At the r2SCAN level, Ge11C (Cm) shows a mean atomic volume of 21 A^3/atom. According to PBE, the lanthanum yttrium aluminum oxide LaYAl2O6 (R32) (+2.4% isotropic strain within the (0001) plane) has a mean atomic volume of 11 A^3/atom. At the MACE-MPA-0 (machine-learned potential) level, GaScO3 (R3m) shows a mean atomic volume of 12 A^3/atom. According to PBEsol, LiAsP3O10H (C2) has a mean atomic volume of 17 A^3/atom. At the PBEsol level, AuMg intermetallic (P6_3/mmc) shows a mean atomic volume of 20 A^3/atom. In experiments on AuMg (Pm-3m), the volume is 17.48 Å³/atom (diffraction). At the GFN1-xTB (tight binding) level, ordered GaP0.4As0.4Sb0.2 (R3m) (-0.8% isotropic strain within the (10-10) plane) shows a mean atomic volume of 24 A^3/atom. At the PBEsol level, BaZrSe3 (P63/mmc) shows a mean atomic volume of 27 A^3/atom. According to PBEsol, the zirconium tantalum silicide ZrTaSi4 (Amm2) has a mean atomic volume of 15 A^3/atom. At the PBEsol level, Ta3SbSe10 (Pmm2) shows a mean atomic volume of 30 A^3/atom. According to r2SCAN, the calcium silver germanide CaAgGe (P-62m) has a mean atomic volume of 21 A^3/atom. According to PBEsol, ordered Mg0.5Zn0.25Cd0.25O (P-4m2) (under uniaxial strain of -2% in the [110] direction) has a mean atomic volume of 13 A^3/atom. According to MACE-MPA-0 (machine-learned potential), Sr2PtSeO6 (I4/m) has a mean atomic volume of 13 A^3/atom. At the MACE-MPA-0 (machine-learned potential) level, Os2B3C (Pmn21) (at 12 GPa) shows a mean atomic volume of 9 A^3/atom. According to CHGNet 0.3.0 (machine-learned potential), the lanthanum palladium silicide LaPd2Si2 (I4/mmm) (-0.75% isotropic strain within the (001) plane) has a mean atomic volume of 18 A^3/atom. According to PBEsol, InGa3N3As (Cm) has a mean atomic volume of 15 A^3/atom. According to PBEsol, ordered SnHf0.5Ti0.5O3 (Fm-3m) has a mean atomic volume of 13 A^3/atom. At the PBEsol level, simple cubic Bi (Pm-3m) shows a mean atomic volume of 33 A^3/atom. As measured, Bi (R-3m) has a volume of 35.39 Å³/atom (diffraction). According to PBE, HfAu2 (I4/mmm) has a mean atomic volume of 19 A^3/atom. According to PBEsol, the scandium indium nitride Sc2InN3 (P-3m1) has a mean atomic volume of 12 A^3/atom. According to LDA, α-SnSe has a mean atomic volume of 26 A^3/atom. In the lab, SnSe (Fm-3m) shows a volume of 27.27 Å³/atom (diffraction). According to r2SCAN, Cd2PdIn intermetallic (F-43m) (remark: doubtful) has a mean atomic volume of 19 A^3/atom. According to PET-OMat-S (machine-learned potential), the indium gallium nitride In5Ga2N7 (R3m) has a mean atomic volume of 15 A^3/atom. According to MACE-MPA-0 (machine-learned potential), MnCoB2 (Pmn21) has a mean atomic volume of 8 A^3/atom. According to EAM (force field), Fe2CoNi2 intermetallic (I4mm) has a mean atomic volume of 11 A^3/atom. According to non-SCC DFTB (tight binding), stishovite (SiO2) (at a pressure of 3 GPa) has a mean atomic volume of 7 A^3/atom. Measurements on SiO2 (P42/mnm) at ambient pressure find a volume of 7.77 Å³/atom (diffraction). According to EAM (force field), hcp Mg (under uniaxial strain of +1.5% in the [11-20] direction) has a mean atomic volume of 23 A^3/atom. In experiments on unstrained Mg (P63/mmc), the volume is 23.79 Å³/atom (diffraction). At the PBE level, the tantalum tungsten nitride Ta5WN3 (Cm) shows a mean atomic volume of 13 A^3/atom. According to PET-OMat-S (machine-learned potential), ordered Sc0.4In0.4Al0.2N (R3m) (+1.2% isotropic strain within the (0001) plane) has a mean atomic volume of 12 A^3/atom. At the PET-OMat-S (machine-learned potential) level, the cadmium titanium oxide CdTiO3 (R3c) shows a mean atomic volume of 12 A^3/atom. When CdTiO3 (Pna21) is measured, the volume is 11.03 Å³/atom (diffraction). According to PBE+U, Zn2VAsO7 (C2/m) (C2/m configuration, 100% heteroatomic pairs) has a mean atomic volume of 12 A^3/atom. According to PET-MAD-S 1.6 (machine-learned potential), zinc-blende PbTe has a mean atomic volume of 48 A^3/atom. Experiment gives PbTe (Fm-3m) a volume of 33.60 Å³/atom (diffraction). According to GFN1-xTB (tight binding), ordered W0.5Mo0.5Se1.75Te0.25 (Pm) (-1% isotropic strain within the (001) plane) has a mean atomic volume of 19 A^3/atom.